Benchmark for cordierite (Mg2Al4Si5O18)

### Volume
| source | value | notes |
|---|---|---|
| r2SCAN | 13.42 Å³/atom | calculated |
| measured | 13.36 Å³/atom | diffraction |
| measured | 13.37 Å³/atom | diffraction |

### Poisson's ratio
| source | value | notes |
|---|---|---|
| r2SCAN | 0.32 | calculated |
| measured | 0.31 | cordierite, ceramic, 296 K |
| measured | 0.3 | cordierite |

### Density
| source | value | notes |
|---|---|---|
| r2SCAN | 2.5 g/cm³ | calculated |
| measured | 2.513 g/cm³ | cordierite, X-ray diffraction |
| measured | 2.57 g/cm³ | low cordierite, hydrous, about 0.56 H2O and minor alkalis in channels |
| measured | 2.505 g/cm³ | lo-cordierite, orthorhombic, 298 K |
| measured | 2.51 g/cm³ | cordierite, synthetic, X-ray density |

### Static dielectric constant
| source | value | notes |
|---|---|---|
| r2SCAN | 4.69 | calculated |
| measured | 5 | cordierite, ceramic |
| measured | 4.5 | cordierite, ceramic |
| measured | 4.9 | cordierite, 298 K, at 1 MHz |

### Formation energy
| source | value | notes |
|---|---|---|
| r2SCAN | -3.14 eV/atom | calculated |
| measured | -9158.7 kJ/mol, or -3.2732 eV/atom | formation enthalpy, cordierite, 298 K, assessed for consistency with phase equilibria |

### Young's modulus
| source | value | notes |
|---|---|---|
| r2SCAN | 144 GPa | calculated |
| measured | 132 GPa | cordierite |
| measured | 120 GPa | cordierite, ceramic |